DFT results

Compound, Space group, Case, Functional, Result, expt.
"HfO2: polar orthorhombic HfO2 with 5 H added, in charge state +1, structure 0f5d87", -, -, PBEsol, relative energy (starting structure = 0) 0.20 eV, -
trigonal Cs3As2I9, P-3m1, H_{i} defect, "the study of a defect (r2SCAN+rVV10, against HSE06's band edges)", E_f(defect) at EF = (EV + EC)/2 for the most favorable chemical potentials 1.30 eV, -
rhombohedral Cs2Ba5Au11Sn2, R-3m, -, DFT (PBE), density 8.46 g/cc; E_hull (compound itself excluded from the hull) 34 meV atom⁻¹; cohesive energy per atom 3.16 eV atom⁻¹; N(EF) 0.40 per eV per atom, -
orthorhombic Pb2SnF6, Cmcm, -, r2SCAN+rVV10, enthalpy of formation -2.51 eV atom⁻¹, -
hexagonal ordered W0.75Mo0.25C, P-6m2, -, DFT (r2SCAN), density 13.89 g/cc; E_hull (compound itself excluded from the hull) 0 meV atom⁻¹; cohesive energy per atom 7.67 eV atom⁻¹; N(EF) 0.17 per eV per atom, -
La3Te2Br2, R-3m, -, vdW-DF3-opt2, magnetic moment 0.00 μ_B/atom, -
hexagonal Mg3Au, P63/mmc, -, DFT (r2SCAN), density 5.60 g/cc; E_hull (compound itself excluded from the hull) 19 meV atom⁻¹; cohesive energy per atom 2.55 eV atom⁻¹; N(EF) 0.27 per eV per atom, -
orthorhombic MnIBr, P2221, transition: Néel, "r2SCAN linear response, mean field", mean-field Néel temperature T_N from linear-response theory 260 K, -
tetragonal LaOBr, P4/nmm, -, DD-r2SCANH with spin-orbit coupling, theoretical energy gap 6.06 eV, "band gap = 5.35 eV (powder, diffuse reflectance)"
cubic CaAl2S4, Fd-3m, -, r2SCAN+rVV10, density 2.53 g/cc; E_hull (compound itself excluded from the hull) 193 meV atom⁻¹; cohesive energy per atom 4.60 eV atom⁻¹, -
ZrTiO4, I-4m2, -, DFT (r2SCAN), theoretical energy gap 2.62 eV, "ZrTiO4 (alloy, Pbcn): band gap = 3.65 eV (diffuse reflectance at room temperature)"
monoclinic ordered RhSn0.5Ge0.5, P21/c, -, DFT (r2SCAN), average volume per atom 16.9 Å³ per atom, -